Calculations on a sheet of MoSeTe (P-3m1) (3 layers) with vdW-DF-cx (remark: doubtful) yield an EA of 4.50 eV.

With r2SCAN, we obtain for double perovskite MoFeBa2O6 a N(E) within ~0.4 eV of E_F of 0.193 states/eV per atom, a spin polarization around the Fermi energy of -98.91 % and a largest local magnetic moment (spin contribution) of 3.888 μ_B. When it is measured, the ordered moment is 4.1 μB (for Fe, 10 K, neutron powder diffraction).